Benchmark for rock-salt NaF (Fm-3m)

### Density
| source | value | notes |
|---|---|---|
| HSE06 | 2.8 g/cm³ | calculated |
| PBEsol | 2.812 g/cm³ | calculated |
| r²SCAN0 | 2.93 g/cm³ | calculated |
| LDA | 3.031 g/cm³ | calculated |
| r²SCAN+rVV10 | 2.92 g/cm³ | calculated |
| r²SCAN | 2.88 g/cm³ | calculated |
| PBE | 2.692 g/cm³ | calculated |
| lab | 2.79 g/cm³ | cubic, single crystal, 298 K |
| lab | 2.8 g/cm³ | villiaumite, mineral specific gravity |
| lab | 2.808 g/cm³ | single crystal, 260 K |

### Highest zone-center phonon (calculated without LO-TO splitting)
| source | value | notes |
|---|---|---|
| r²SCAN+D3 | 275 cm⁻¹ | calculated |
| rVV10 | 255 cm⁻¹ | calculated |
| MS2 | 250 cm⁻¹ | calculated |
| r²SCAN | 262 cm⁻¹ | calculated |
| SCAN | 276 cm⁻¹ | calculated |
| rev-vdW-DF2 | 246 cm⁻¹ | calculated |
| PBE0 | 239 cm⁻¹ | calculated |
| MACE-MPA-0 (machine-learned potential) | 203.8 cm⁻¹ | calculated |
| r²SCAN+D3(BJ)-ATM | 270.2 cm⁻¹ | calculated |
| PBE | 228.7 cm⁻¹ | calculated |
| CHGNet 0.3.0 (machine-learned potential) | 222 cm⁻¹ | calculated |
| PBEsol | 243.1 cm⁻¹ | calculated |
| HSE06 | 238 cm⁻¹ | calculated |
| LDA | 278 cm⁻¹ | calculated |
| lab | 250.5 cm⁻¹ | - |

### Poisson's ratio
| source | value | notes |
|---|---|---|
| LDA | 0.249 | calculated |
| r²SCAN | 0.231 | calculated |
| PBE | 0.231 | calculated |
| PBE0 | 0.23 | calculated |
| PW91 | 0.234 | calculated |
| revPBE+D3 | 0.223 | calculated |
| RPBE | 0.223 | calculated |
| revTPSS | 0.213 | calculated |
| r²SCAN+D4 | 0.233 | calculated |
| OFR2 | 0.228 | calculated |
| revPBE | 0.221 | calculated |
| HSE06 | 0.23 | calculated |
| rev-vdW-DF2 | 0.196 | calculated |
| PBEsol | 0.234 | calculated |
| lab | 0.233 | 298 K, adiabatic, Hill average of single-crystal elastic constants, ultrasonic |
| lab | 0.236 | NaCl structure, polycrystal, 298 K, Voigt-Reuss-Hill average of single-crystal constants, from single-crystal elastic constants |

### Cohesive energy
| source | value | notes |
|---|---|---|
| the RPA on formation and cohesion (on r²SCAN's orbitals) | 3.83 eV/atom | calculated |
| PBE | 3.83 eV/atom | calculated |
| AFQMC on cohesion (with the RPA's size correction) | 4.014 eV/atom | calculated |
| RPA, on the r²SCAN structure | 3.83 eV/atom | calculated |
| r²SCAN+rVV10 | 3.99 eV/atom | calculated |
| r²SCAN | 3.93 eV/atom | calculated |
| diffusion Monte Carlo on cohesion (with LDA's fixed nodes) | 3.98 eV/atom | calculated |
| AFQMC | 4.018 eV/atom | calculated |
| AFQMC, on the r²SCAN structure | 4.01 eV/atom | calculated |
| diffusion Monte Carlo, on the r²SCAN structure | 3.96 eV/atom | calculated |
| lab | 182 kcal/mol, or 3.95 eV per atom | six-coordinate structure |

### C44
| source | value | notes |
|---|---|---|
| r²SCAN+D4 | 28.9 GPa | calculated |
| PBE0 | 28.8 GPa | calculated |
| vdW-DF3-opt2 | 27.9 GPa | calculated |
| vdW-DF-cx | 25.82 GPa | calculated |
| LAK | 26.9 GPa | calculated |
| r²SCAN+rVV10 | 28.8 GPa | calculated |
| r²SCAN+D3(BJ) | 28.09 GPa | calculated |
| PBE | 26.65 GPa | calculated |
| MACE-MPA-0 (machine-learned potential) | 27.78 GPa | calculated |
| r²SCANh | 29.4 GPa | calculated |
| MACE-MPA-0+D3(BJ) (machine-learned potential) | 21.5 GPa | calculated |
| PBEsol | 26.87 GPa | calculated |
| HSE06 | 28.8 GPa | calculated |
| r²SCAN | 28.9 GPa | calculated |
| lab | 28.99 GPa | NaCl structure, single crystal, 4.2 K, adiabatic |
| lab | 28.22 GPa | NaCl type, single crystal, 300 K, adiabatic |

### Electronic dielectric constant
| source | value | notes |
|---|---|---|
| r²SCAN | 1.816 | calculated |
| r²SCAN, on the r²SCAN+D4 structure | 1.82 | calculated |
| r²SCAN+D3(BJ)-ATM | 1.828 | calculated |
| RPBE | 1.82 | calculated |
| r²SCAN, on the r²SCAN+rVV10 structure | 1.82 | calculated |
| PBE | 1.86 | calculated |
| PBE+D3(BJ) | 1.871 | calculated |
| PBE0 | 1.77 | calculated |
| r²SCAN+D4 | 1.818 | calculated |
| PBEsol | 1.884 | calculated |
| r²SCAN+D3 | 1.82 | calculated |
| HSE06 | 1.77 | calculated |
| LDA | 1.89 | calculated |
| r²SCAN with independent particles and G0W0's gap, on the r²SCAN structure | 1.66 | calculated |
| lab | 1.74 | - |
| lab | 1.7 | table mostly at 300 K |
| lab | 1.75 | low temperature |
| lab | 1.72 | - |